Simulation summary

PBE run on CaZnF4 in I41/a finished: volume = 13.4 Å³/atom [lab value: volume 13.00 Å³/atom (diffraction)]
PET-OMat-S (machine-learned potential) run on Ni2CoPtGe2Si2 in Pm, (010) in-plane biaxial strain of -1% finished: volume = 13.6 Å³/atom
PET-MAD-S 1.6 (machine-learned potential) run on ordered In0.375Ga0.25Al0.375P in Cm, (001) in-plane biaxial strain of +0.75% finished: volume = 22.5 Å³/atom
PBEsol run on bridgmanite (MgSiO3) finished: volume = 8.2 Å³/atom [lab value: volume 8.13 Å³/atom (diffraction)]
PET-OMat-S (machine-learned potential) run on InCd2Ag4Pd in R-3m, under 3 GPa finished: volume = 18.3 Å³/atom
PET-MAD-S 1.6 (machine-learned potential) run on Cs3TiF7 in P4/mbm, -2.4% biaxial strain in the (001) plane finished: volume = 19.6 Å³/atom [lab value: unstrained Cs3TiF7 (P4/mbm): volume 20.60 Å³/atom (diffraction)]
rVV10 run on VNb in Pm-3m finished: volume = 16.1 Å³/atom
PBE run on ordered In0.5Ga0.5P0.5Sb0.5 in R3m finished: volume = 28.4 Å³/atom
PBE run on ordered W0.5Mo0.5 in Cmmm finished: volume = 15.9 Å³/atom
SevenNet-0+D3(BJ) (machine-learned potential) run on ordered Ba0.5Ca0.5HfO3 in I-42m, under 3 GPa finished: volume = 13.5 Å³/atom
revPBE run on Sn2Ag2Ni3Pd in Pm, (010) in-plane biaxial strain of +0.75% finished: volume = 16.2 Å³/atom
MACE-MPA-0 (machine-learned potential) run on NiLa2P2Se in P-6m2 finished: volume = 31.0 Å³/atom
GFN1-xTB (tight binding) run on CSi2 in P-3m1 finished: volume = 14.6 Å³/atom
PBE run on ordered Mg0.5Cd0.5S in R-3m, (0001) in-plane biaxial strain of -1.5% finished: volume = 19.0 Å³/atom
SevenNet-l3i5 (machine-learned potential) run on Al3PAs2 in P3m1, under 4 GPa finished: volume = 21.4 Å³/atom
PBE run on MgCd3 in Pm-3m finished: volume = 22.6 Å³/atom [lab value: MgCd3 (P63/mmc): volume 21.22 Å³/atom (diffraction)]
PBE run on ordered Ta0.25Nb0.75O2 in Pmmm finished: volume = 12.0 Å³/atom
PET-MAD-S 1.6+D3(BJ) (machine-learned potential) run on NaK2AsCl6 in Fm-3m, under 2 GPa finished: volume = 25.1 Å³/atom
PBEsol run on Sn3Si in P3m1 finished: volume = 30.7 Å³/atom
PBE run on ordered Sr0.5Ca0.5PbO3 in P4/mmm finished: volume = 16.1 Å³/atom
r2SCAN run on Mo2GaC MAX phase in P63/mmc finished: volume = 13.3 Å³/atom
MACE-MPA-0 (machine-learned potential) run on ZnLi3 in Fm-3m finished: volume = 16.7 Å³/atom
PET-OMAD-S (machine-learned potential) run on Ge2In2STe4 in Cm finished: volume = 27.0 Å³/atom
PBE run on cubic perovskite RuCaO3 (remark: not the ground state) finished: volume = 12.1 Å³/atom [lab value: RuCaO3 (Pnma): volume 11.29 Å³/atom (diffraction)]
PBE+D3(BJ) run on zincblende ZnO finished: volume = 12.0 Å³/atom [lab value: ZnO (P63mc): volume 11.80 Å³/atom (diffraction)]
LDA run on Ir3PtGeSi3 in Pm finished: volume = 14.5 Å³/atom
PBE+U run on Eu5Au2Sb in I4/mcm finished: volume = 32.7 Å³/atom
PET-MAD-S 1.6+D3(BJ) (machine-learned potential) run on Ba3BPO3 in P6_3/mmc, (0001) in-plane biaxial strain of -1% finished: volume = 21.8 Å³/atom [lab value: unstrained Ba3BPO3 (P63/mmc): volume 22.13 Å³/atom (diffraction)]
PET-MAD-S 1.6 (machine-learned potential) run on BaSrTi2O6 in P4/mmm, -0.8% uniaxial strain along [001] finished: volume = 12.3 Å³/atom
WC run on WS2 in Fd-3m finished: volume = 16.9 Å³/atom [lab value: WS2 (R3m): volume 17.74 Å³/atom (diffraction)]
PBE run on ordered Sr0.5Ca0.5FeO3 in P4/mmm, (100) in-plane biaxial strain of -1.5% finished: volume = 10.9 Å³/atom
PBE run on VF2Cl in P4/mmm finished: volume = 18.1 Å³/atom